Calculated properties

Within r2SCAN, for the best-conducting or the mean polarisation, CsNb₃S₆ (space group P6̄2m) is found to have an energy of the lowest plasmon for the best-conducting or the mean polarisation of 0.93 eV.

Within PBEsol, with the gap widened to HSE06's, BeClI (space group P4₂/nmc) (carriers: holes) is found to have an electronic permittivity with the gap widened to HSE06's of 3.4 and a static permittivity with the gap widened to HSE06's of 4.7.

Within r2SCAN+D4, ClF₅H₄ (space group P1) is found to have a volume of 13.0 Å³ per atom.

Al₂MnTe₄ (space group I4̄) was studied in r2SCAN+rVV10, where its density-of-states mass of the electrons equals 1.21 mₑ, its electron mass in the lightest direction equals 1.38 mₑ, its electron mass in the heaviest direction equals 1.77 mₑ, its electrons' distance to the next band at their edge equals 0.08 eV, its density-of-states mass of the holes equals 2.28 mₑ and its hole mass in the lightest direction equals 1.27 mₑ.

Li₅Pt₃Sb₃ (space group I4̄m2) was studied in DFT (PBEsol), where its density equals 9.05 g/cm³ and its states at Fermi level equals 0.35 per eV per atom.

Within r2SCAN meta-GGA, AuSr₂ (space group I4/mmm) is found to have a phonon-limited resistivity at 300 K of 17.0 μΩ cm.

NiWO4 (space group P2/c) was studied in r2SCAN+rVV10, where its largest atomic moment equals 1.63 μB. Experiment gives it an ordered moment of 2.25 μB (single crystal, for Ni, single-crystal neutron diffraction).

Within r2SCAN+U, La2CoMnO6 (space group R-3) is found to have a largest atomic moment of 2.76 μB, a magnetisation of 0.59 T and a lead of parallel spins over the best other order of 15 meV per magnetic atom. When La2CoMnO6 (P21/c) is measured, the saturation moment per atom is 0.568 μB (powder, 5 K, vibrating-sample magnetometry at 5 T).

K₂Se₃Sn (space group Pnma) was studied in r2SCAN+rVV10, where its magnetic moment equals 0.00 μB per atom.

Within PBEsol with the coupling to phonons, ZrTc2 (space group Fd-3m) is found to have a Sommerfeld coefficient γ of 22.21 mJ/(mol K²).

Within r2SCAN meta-GGA, BF₄H₃Zn₂ (space group Cm) is found to have an electronic permittivity by r2SCAN of 2.58.

CeKO₆SbSr (space group F4̄3m) was studied in HSE06 hybrid DFT, where its theoretical band gap equals 4.03 eV.